Within HSE06, rhombohedral MnCo4Ga3 (R-3m, no. 166) (remark: doubtful: the run may have ended in a false, metastable or unconverged electronic or spin state) is found to have a near-Fermi-level density of states (DOS, window half-width ≈ 0.2 eV) of 0.369 states/eV per atom, a degree of spin polarisation around EF of -41.50 % and a maximum local spin moment of 4.009 Bohr magnetons.
Within HSE06, RhGaS (Pmn21) (+1% uniaxial strain along [010]) is found to have a computed lowest direct bandgap of 1.062 eV, an energy difference ΔE with respect to the unstrained lattice of 0.966 meV per atom and a uniaxial stress (+ tensile, − compressive) of 1.937 GPa.
Within PBEsol, hexagonal KRhO2 (P6_3/mmc, no. 194) is found to have a CBM effective mass of 1.25 m_e.
Within r2SCAN, cubic Ba2CrSbO6 (Fm-3m, no. 225) ((111) plane strained biaxially by +0.75%) is found to have a V/N of 13.2 Å³/atom.
orthorhombic TiVCSi (Pmm2, no. 25) was studied in vdW-DF2, where its V/N equals 13.5 Å³/atom.
cubic CaIn3 (Pm-3m, no. 221) was studied in r2SCAN, where its V/N equals 25.7 Å³/atom.
Within AM05, ScZr3 (P4/mmm) is found to have a near-Fermi-level density of states (DOS, window half-width ≈ 0.2 eV) of 1.506 states/eV per atom and an average Fermi velocity of 2.639 10⁵ m/s.
Within HSE06, trigonal Li2TiF6 (P-31m, no. 162) is found to have a computed Eg of 6.88 eV.
orthorhombic Sc4FeRu3In4 (Imm2, no. 44) was studied in PET-OMat-S (machine-learned potential), where its K0 equals 101 GPa.
rhombohedral Sr2RuGa (R3m, no. 160) ((0001) plane strained biaxially by -1.5%) was studied in PBEsol+DMFT, where its computed Eg equals 0.00 eV.
trigonal ReFePd (P3m1, no. 156) was studied in PBEsol (remark: not the ground state; doubtful; without LO-TO splitting), where its highest-frequency Γ mode without LO–TO splitting equals 308 1/cm.
As measured, unstrained SnO2 (P42/mnm) has a thermal conductivity of 0.302 W/(cm K) (ceramic, 310.5 K, 98 wt% SnO2, bulk density 6.56 g/cm3) and a thermal conductivity of 98 W/(m K) (along c, 300 K). As measured, unstrained SnO2 (rutile, P42/mnm) has a thermal conductivity of 55 W/(m K) (in the basal plane). rutile SnO2 ((110) plane strained biaxially by -1%) was studied in r2SCAN, where its min. optical phonon freq. at Γ (imag. as negative) equals 103.8 1/cm, its isotropic average of the lattice thermal conductivity tensor at 300 K equals 49.21 W/m-K, its phonon thermal conductivity perpendicular to the c-axis at 300 K equals 41.17 W/m-K, its lattice thermal conductivity κL along c at 300 K equals 65.27 W/m-K and its average lattice thermal conductivity of the isotopically pure crystal at 300 K equals 52.36 W/m-K.
Within MACE-MPA-0 (machine-learned potential), tetragonal RhCu4 (I4/m, no. 87) is found to have a Voigt–Reuss–Hill shear modulus of 51.73 GPa, a VRH Young's modulus of 139.4 GPa, an elastic stiffness constant C11 of 208.6 GPa, an elastic stiffness constant C12 of 116.4 GPa, an elastic stiffness constant C13 of 134.0 GPa and an elastic stiffness constant C33 of 183.6 GPa.
Within r2SCAN, tetragonal TiIrAl5 (P4/mmm, no. 123) (remark: without LO-TO splitting) is found to have a highest-frequency Γ mode without LO–TO splitting of 370 1/cm.
Within HSE06, Y3PdCu2 (P4/mmm) is found to have a computed Eg of 0.00 eV.
Within HSE06, tetragonal Sr2InO3F (P4/nmm, no. 129) is found to have a V/N of 15.8 Å³/atom.